- Zn2TaN3 (Cmc21): HSE06 theoretical band gap 3.61 eV; vs lab value: Zn2TaN3 (alloy, P63mc): band gap = 2.4 eV (film, UV-Vis absorption)
- Fe6Zn2C (P4/mmm), (112) surface: r2SCAN E_surf 2.12 J/m^2
- CdZn2Te3 (Cc): TASK theoretical band gap 2.27 eV
- Mg2PN3 (Cmc21): strained cells' levels (r²SCAN, without spin-orbit coupling) deformation potential constant for holes 2.7 eV
- Ba3MgSb2O9 (P63/mmc), wavelength: 213, thickness: 1200, diameter: 40, bias: 3, gap: HSE06, bands: semilocal, electron mobility: 200: AMSET (on r²SCAN's bands) (remark: with an input set by hand) photodiode hole mobility μ_h 3.5 cm²/(V s)
- AgFeCl5 (C2/c): r²SCAN+rVV10 ΔE_f -0.86 eV atom⁻¹
- Li3FeF6 (R-3): HSE06 theoretical E_g^dir 5.20 eV
- MgTi4O8 (F-43m): r2SCAN plasma frequency anisotropy ω_p,mid/ω_p,max along the principal axes 1, solar absorptivity of a planar surface 76 %, luminous transmittance in daylight (10 nm film) 97 %, Q_LSP (−ε′/ε″) at 633 nm 0.00, reflectance at 633 nm 3 %, average interband ε_2 from 800 to 2500 nm 10.4